Measurements on GaPO4 (P3121) at ambient pressure find a = 4.903, c = 11.051 Å (291 K, powder X-ray diffraction). Measurements on GaPO4 (trigonal, P3121) at ambient pressure find a density of 3.567 g/cm³. DFT-LDA predicts that quartz-type gallium(III) phosphate (at 4 GPa) has a lattice constant a of 4.662 Å, a c lattice constant of 10.82 Å, a crystal density of 4.030 g/cm3, a nearest-neighbor distance averaged over all atoms of 1.577 Å, a shortest O nearest-neighbour distance of 1.532 Å and a longest O–neighbour distance in the first coordination sphere of 1.534 Å.
Experimentally, unstrained WC (P-6m2) has a band gap of 0 eV (a metal, no gap). DFT-LDA predicts that WC (P63mc) (+3.6% biaxial strain in the (0001) plane) has a calculated energy gap of 0.00 eV.
As measured, unstrained InAs (cubic, F-43m) has a band gap of 0.36 eV (300 K). B3PW91 predicts that zinc-blende InAs (F-43m) (+2.4% biaxial strain in the (111) plane) (remark: doubtful: the step to a band edge, which was taken from another method's bands, may not hold here) has a calculated direct band gap of 0.524 eV.
MACE-MPA-0 (machine-learned potential) gives monoclinic Rh₃Al₄ (Cm) a V/N of 15.0 Å³ per atom.
hybrid DFT (HSE06) gives cubic Cs₂MoCdF₆ (Fm3̄m) a largest on-site spin moment of 1.181 Bohr magnetons.
In the lab, unstrained NiSi (Pnma) shows a volume of 12.15 Å³/atom (diffraction). DFT (PBEsol) gives orthorhombic nickel monosilicide (NiSi) (Pmmn) (+3.6% biaxial strain in the (010) plane) a V/N of 11.5 Å³ per atom.
SevenNet-l3i5 (machine-learned potential) predicts that orthorhombic yttrium orthotantalate (YTaO₄) (Cmmm) has a frequency of the lowest Γ-point optical mode (negative values denote imaginary frequencies) of -133.3 cm-1.
DFT (PBEsol) predicts that chalcopyrite silver indium disulfide (I4̄2d) (+2% biaxial strain in the (110) plane) (remark: doubtful: the gap is so narrow that the bands may be inverted) has an electron effective mass of 0.05 m0.
PET-OMAD-S (machine-learned potential) predicts that rhombohedral Cd₆PAs₃ (R3̄m) (remark: without LO-TO splitting) has a highest phonon wavenumber at q = 0 (without LO–TO splitting) of 231 cm-1.
DFT-LDA gives rhombohedral Mg₅Pb (R32) (on the lattice of Mg5Au) an average DOS within approximately ±0.2 eV of the Fermi level of 0.401 states/eV per atom.
PBE+SOC predicts that tetragonal LiAgS (P4/nmm) has a formation enthalpy of -0.69 eV atom⁻¹.
As measured, unstrained MgCl2 (R-3m) has a volume of 21.88 Å³/atom (diffraction). r2SCAN+D4 predicts that α-anhydrous magnesium chloride (+2.4% biaxial strain in the (0001) plane) has a V/N of 22.9 Å³ per atom.
DFT (PBE) gives Mn2CoNi (P2/m) (remark: not the ground state) an average DOS within approximately ±0.2 eV of the Fermi level of 1.494 states/eV per atom, a mean Fermi speed of 2.078 10⁵ m/s, an electron spin polarization in an energy window around E_F of 12.24 % and a largest on-site spin moment of 2.119 Bohr magnetons.
DFT (r2SCAN) predicts that tetragonal dihafnium nitride (Hf₂N) (P4₂/mnm) (+1% uniaxial strain along [001]) has an average DOS within approximately ±0.2 eV of the Fermi level of 0.407 states/eV per atom.
PBE+D3(BJ) gives hexagonal W₃MoS₈ (P6̄m2) (+1.2% biaxial strain in the (0001) plane) a V/N of 17.7 Å³ per atom.
DFT (PBE) predicts that a two-dimensional structure of WMoSe₄ (-1.2% biaxial strain in its plane) has a CBM depth below vacuum of 3.62 eV.
Experiment gives Mg2Sn (Fm-3m) a bulk modulus of 41 GPa. DFT-LDA predicts that antifluorite dimagnesium stannide (Fm3̄m) has a bulk modulus B of 47 GPa.
Experimentally, SnO2 (P42/mnm) has a density of 7 g/cm³ (288 to 298 K). DFT (PBEsol) gives SnO2 (P42/nmc) a crystal density of 7.319 g/cm3, a nearest-neighbor distance averaged over all atoms of 2.033 Å, a lattice constant a of 3.558 Å, a c lattice constant of 5.403 Å and an average distance from the Sn site to its 4 nearest neighbors of 2.033 Å.
PET-OMat-S (machine-learned potential) predicts that tetragonal MoFeCuZn (P4mm) has a bulk modulus B of 156 GPa.
hybrid DFT (HSE06) gives a sheet of NaSbBr4 a calculated direct band gap of 2.927 eV.
DFT-LDA predicts that hexagonal molybdenum sulfoselenide (MoSeS) (P6̄m2) has a hole effective mass m_h* harmonically averaged over directions of 0.830 m0.
DFT (PBE) predicts that KPtS6I (P-31m) has a calculated energy gap of 0.00 eV.
DFT (PBE) gives a two-dimensional structure of ZrSnSe₄ (+4.8% uniaxial strain in its plane, at right angles to a shortest lattice vector, other dimensions held) a calculated energy gap of 0.00 eV.
PET-OMat-S (machine-learned potential) gives tetragonal Ir₂NiSi₆ (I4/mmm) a formation enthalpy of -0.46 eV atom⁻¹.